First-principles data

1. BaSrAl8 [Cmmm], under uniaxial strain of -1.6% in the [100] direction: PBE lowest optical phonon frequency at Γ (imaginary shown as negative) 74.36 1/cm
2. K6TaNbO16 [C2], ε_biax = -1% in the (001) plane: HSE06@PBE calculated bandgap energy 5.2 eV
3. CoAgSi2 [Pmc21], ε_biax = -3% in the (100) plane: LDA density of states within about 0.2 eV of the Fermi energy 0.349 states/eV per atom
4. InGaAlSb3 [P3m1]: AM05 bulk elastic modulus 47 GPa
5. TiV3O8 [P2/m], -1.5% biaxial strain in the (001) plane: PBEsol longest V–X distance (X = first-shell neighbor) 1.961 angstrom, strain component in the direction normal to (001) 1.789 %
6. GeSb2S2Te2 [R3m]: LDA directionally averaged hole effective mass (harmonic mean) 0.303 m₀
7. In5P3As2 [I-4m2]: HSE03 calculated bandgap energy 0.6 eV [expt.: In5P3As2 (alloy, F-43m): band gap 0.93 eV (film, 4 K, photoluminescence)]
8. Pb5SnS4Se2 [C2/m], +3% uniaxial strain along [010]: PBE a-axis lattice constant 22.08 angstrom, lattice parameter b 4.410 angstrom, c-axis lattice parameter 7.365 angstrom, ρ 7.110 g/cc, average nearest-neighbour interatomic distance 3.002 angstrom, minimum first-shell coordination distance d_min of Pb 2.988 angstrom